When tetragonal GeMn2Sn [No. 123] (same cell size and shape as Mn2GeAl) is calculated with LDA, the magnetic moment is 0.29 μB/atom.
We ran HSE06 on orthorhombic CuNaO3Zr [No. 63] and found that its calculated band gap Eg is 3.65 eV.
When trigonal F6MnRbV [No. 149] (same cell size and shape as KMnVF6) is calculated with HSE06 (remark: doubtful: the cells may be in different spin or electronic states, so their differences needn't come from the stated change), the calculated band gap Eg is 1.01 eV.
When monoclinic Cd3SSe6Zn4 [No. 8] is calculated with PBEsol, the CBM effective mass is 0.08 m0.
When Fe3Al [Fm-3m] (+1% biaxial strain in the (111) plane) is calculated with WC, the magnetic moment is 1.50 μB/atom. Experimentally, unstrained Fe3Al (Fm-3m) has a saturation moment per atom of 1.3 μB.
When orthorhombic C3H20N4S10 [No. 42] is calculated with PET-OMAD-S+D3(BJ) (machine-learned potential), the ΔHf is -0.27 eV per atom.
We ran r2SCAN+D3(BJ) on Bi2Sb2SeTe5 [Cm] and found that its CBM effective mass is 0.16 m0.
We ran r²SCAN on hexagonal AlNiPdTi [No. 187] and found that its atomic volume is 14.5 Å^3/atom.
When rhombohedral GePb3S3Se [No. 160] is calculated with PBEsol, the ΔHf is -0.45 eV per atom.
We ran LDA on α-O2Te [No. 92] (uniaxial strain ε = -1% along [001]) and found that its atomic volume is 13.7 Å^3/atom. In experiments on unstrained O2Te (P41212), the volume is 14.70 Å³/atom (diffraction).
We ran DD-r2SCANH on monoclinic GaN3SiZn [No. 9] and found that its calculated Eg^dir is 5.015 eV and its median of the optical transition energies is 10.69 eV.
When trigonal Al2Mn3PdZr2 [No. 156] (ISPIN = 1) is calculated with LDA, the density of states within about 0.2 eV of the Fermi energy is 1.116 states/eV per atom.
When CH6BF4N3 [R3m] (at 1 GPa) is calculated with HSE06+D3, the lowest zone-center optical phonon frequency (negative if imaginary) is 65.88 cm^-1.
We ran PBEsol on wurtzite CGe [No. 186] (ε_biax = -2.25% in the (0001) plane) and found that its atomic volume is 11.4 Å^3/atom.
We ran r2SCAN-L on monoclinic As3GaIn2 [No. 12] (at a pressure of 1 GPa) and found that its density of states within about 0.4 eV of the Fermi energy is 0.306 states/eV per atom.
When orthorhombic AgBaCuO4Sr [No. 47] (+2.4% [100]/[001] shear strain) is calculated with PBEsol+DMFT, the largest lasting magnetic moment of any d shell in the paramagnetic regime is 0.016 μB, the max. d-shell μ_inst is 0.391 μB and the quasiparticle mass enhancement 1/Z is 1.004.